First-principles data

When NaTbGeO4 in Pnma is calculated with r2SCAN meta-GGA, the V/N is 14 A^3/atom.
When ZnGaAlS4 in I-4 is calculated with r²SCAN+rVV10, the V/N is 21 A^3/atom.
We ran r²SCAN+rVV10 on Be3Ni4Ge in P4/mmm and found that its V/N is 10 A^3/atom.
When barium calcium tantalate (Ba3CaTa2O9) in P-3m1 is calculated with HSE06 hybrid DFT, the V/N is 15 A^3/atom.
When Cu23YLu24O72 in P-1 is calculated with r²SCAN+U, the V/N is 11 A^3/atom.
We ran r²SCAN+rVV10 on zirconium tritelluride (ZrTe3) in P2_1/m and found that its V/N is 30 A^3/atom. When it is measured, the volume is 28.95 Å³/atom (293 K, diffraction).
We ran DFT (PBEsol) on ordered TiGe0.5Si1.5 in Pmmn and found that its V/N is 14 A^3/atom.
When InMg2CuSe4 in I-42m is calculated with HSE06 hybrid DFT, the V/N is 26 A^3/atom.
When Ag2CuSbSe4 in I-42m is calculated with r²SCAN+rVV10, the V/N is 25 A^3/atom.
We ran r2SCAN meta-GGA on GaBaSiH in P3m1 and found that its V/N is 21 A^3/atom. Measurements on it find a volume of 21.11 Å³/atom (diffraction).
When MnAsSe4 in C2/m is calculated with r²SCAN+rVV10, the V/N is 22 A^3/atom.
When ordered AlSb0.5P0.5 in I-42d is calculated with HSE06 hybrid DFT, the V/N is 24 A^3/atom.